Simulation summary

According to r2SCAN, the (010) surface of In2GaAlS6 (C2/c) (7.8 Å film) has a computed band-gap energy of 1.4 eV.
At the r2SCAN level, the (0 0 1) surface plane of CuTeSe (P2$_{1}$3) (d$_{slab}$ = 6.3 Å) shows an electron work function of 5.2 eV.
At the r2SCAN level, a neutral Mg vacancy (V$_{Mg}$) (site 1 of 2) in Mg$_{4}$CdZnSe$_{6}$ (P2/m) (24 atoms per supercell) shows an average outward displacement of the defect's nearest neighbors of 0.075 angstrom and a maximum change in position of a host atom of 0.152 angstrom.
According to PBEsol+DMFT, the (1 0 0) surface plane of Pd$_{3}$Ni$_{7}$ (C2/m) (d$_{slab}$ = 6.4 Å) has a highest long-lived on-site d-electron moment in the paramagnetic (PM) phase of 0.804 Bohr magnetons, a largest instantaneous d-electron local moment of 1.042 Bohr magnetons and a QP mass enhancement of 3.888.
At the LDA level, a (101) film of Ta$_{4}$PtNi (~8 Å thick) shows an electron work function of 4.1 eV.
According to vdW-DF3-opt2, SrCaHgP$_{2}$ (Cmc2$_{1}$) (remark: doubtful: it includes the strain energy of another functional's geometry) has an E$_{f}$ of -0.9 eV atom⁻¹.
According to PBEsol, Hf2MoSi2 (P4/mbm) has an E$_{f}$ of -0.8 eV atom⁻¹.
According to r2SCAN, Mn$_{2}$SbVO$_{6}$ (P2$_{1}$/c) (remark: not the ground state) has a magnetic moment per atom of 1.2 μ_B/atom.
According to PBEsol, the (100) surface of ZnAlNO (Pca21) (8.2 Å film) has a CBM depth below vacuum of 3.8 eV.
According to SevenNet-0+D3(BJ) (machine-learned potential), Rb$_{6}$Te$_{5}$Se (P31m) (remark: doubtful: it relaxed to a cell whose proportions differ from the given one's by over 8%) has a Hill-averaged shear modulus G$_{H}$ of 7.87 GPa, an isotropic Young's modulus in the Voigt–Reuss–Hill (VRH) scheme of 20.41 GPa, a highest Gamma-point phonon wavenumber of the calculated cell of 114.2 1/cm, a formation energy referenced to the P-62m phases of RbSe and RbTe of 1.172 meV per atom, a Poisson's ratio ν$_{H}$ in the Hill approximation of 0.296 and a longitudinal sound speed in the polycrystalline material of 2.614 km/s.
At the r2SCAN level, the (1 0 0) surface plane of ordered Ta$_{0.5}$Nb$_{2.5}$W (I4/mmm) (d$_{slab}$ = 6.9 Å) shows an electron work function of 4.7 eV.
At the HSE06 level, the (1 0 0) surface plane of SrPd$_{2}$InSi (P4/nmm) (d$_{slab}$ = 8.7 Å) shows an electron work function of 3.5 eV.
At the CAM-B3LYP level, BaCa2MgSi2O8 (P-3) shows a computed band-gap energy of 10.2 eV.
According to SevenNet-0 (machine-learned potential), Ti$_{5}$Pd$_{3}$ (P4/mmm) (remark: doubtful: it relaxed to a cell whose proportions differ from the given one's by over 8%; without LO-TO splitting) has a highest Γ-point phonon frequency of 248 1/cm.
At the PBEsol level, a neutral Zr vacancy (V$_{Zr}$) in Na$_{2}$MgZrSe$_{4}$ (P2/m) (32 atoms per supercell) (remark: doubtful: the moment doesn't fit the electron count, so bands are partly filled on this k-mesh) shows a total magnetic moment per cell of 1.445 Bohr magnetons and a maximum atom-resolved spin moment of 0.172 Bohr magnetons.
According to PBEsol, Y$_{2}$AuZn (Fm-3m) has a DOS near E$_{F}$ (about ±0.4 eV) of 0.778 states/eV per atom.
According to HSE06, the (110) surface of YNb2Ru3 (P4/mmm) (8.9 Å film) (remark: doubtful: it includes the strain energy of another functional's geometry) has a surface energy of 2.0 J/m^2.
At the PBEsol level, Ni-site Zn (Zn$_{Ni}$) (site 1 of 2) in La$_{4}$Ni$_{3}$O$_{8}$ (La438) (I4/mmm) (substitution level 1/6) (remark: doubtful: the cells may be in different spin or electronic states, so their differences needn't come from the stated change) shows an energy of substitution of -0.5 eV.
At the r2SCAN level, a neutral Ni vacancy (V$_{Ni}$) (next to 10 Ni and 2 Ti) in TiNi$_{7}$ (Fm-3m) (32 atoms per supercell) shows an average outward displacement of the defect's nearest neighbors of -0.033 angstrom and a maximum change in position of a host atom of 0.160 angstrom.
At the r2SCAN level, Ti substituting for V in V (Im-3m) (3.12% Ti) shows a unit cell dimension a of 2.991 angstrom, an average distance from the impurity site to the 8 nearest atoms of 2.652 angstrom and a ΔV$_{atom}$/V$_{atom}$ of 0.742 %.
According to PBEsol, Ge substituting for Al (site 2 of 2) in La12AgAl3 (P4/mmm) (1 in 6) has an energy of substitution of -0.9 eV.
According to PBEsol, H$_{8}$N$_{2}$ClF (F-43m) has an average volume per atom of 8 A^3/atom.
At the PBEsol level, ScMnPb (P4/nmm) shows an elastic tensor component C$_{13}$ of 54.52 GPa, an elastic tensor component C$_{33}$ of 129.8 GPa, an elastic tensor component C$_{44}$ of 23.10 GPa, a maximum atom-resolved spin moment of 2.500 Bohr magnetons, a Poisson's ratio ν$_{H}$ in the Hill approximation of 0.317 and a longitudinal sound speed in the polycrystalline material of 3.910 km/s.
According to HSE06, Sb substituting for Se (site 2 of 10) in a sheet of Hf3ZrTiSe10 (1 in 20) (remark: doubtful: a missing or small moment may come from starting with too little spin, or none) has an electron work function of 5.7 eV.
Measurements on LiInSi2O6 (C2/c) find a volume of 11.19 Å³/atom (diffraction). At the PBEsol level, LiInSi$_{2}$O$_{6}$ (C2/c) shows an average volume per atom of 11 A^3/atom.
According to r2SCAN, the (10-11) surface of MnSn (P6/mmm) (7.4 Å film) has a DOS near E$_{F}$ (about ±0.2 eV) of 0.557 states/eV per atom, a spin polarization near E$_{F}$ of -19.80 % and a maximum atom-resolved spin moment of 4.128 Bohr magnetons.
According to r2SCAN, the (10-10) surface plane of LiSnS$_{2}$ (R-3m) (d$_{slab}$ = 8.7 Å) has a computed band-gap energy of 0.7 eV.
At the r2SCAN level, Ti-site Zr (Zr$_{Ti}$) (next to 6 N) in TiMoCN (P-3m1) (substitution level 1/8) shows a unit cell dimension a of 2.928 angstrom, a lattice parameter c of 11.11 angstrom, an average distance from the impurity site to the 6 nearest atoms of 2.246 angstrom and a ΔV$_{atom}$/V$_{atom}$ of 1.593 %.
According to PBEsol, SrCaY4O8 (F-43m) has a static dielectric constant κ of 14.
According to PBEsol, the (0 0 1) surface plane of FrVTe$_{2}$ (C2/c) (d$_{slab}$ = 11.3 Å) has a maximum atom-resolved spin moment of 1.996 Bohr magnetons.
According to r2SCAN, InBiO$_{2}$ (R-3m) has an average volume per atom of 17 A^3/atom.
According to PBEsol, the (11-20) surface of MgCdHg2Te4 (R3m) (4.6 Å film) has a surface energy of 0.2 J/m^2.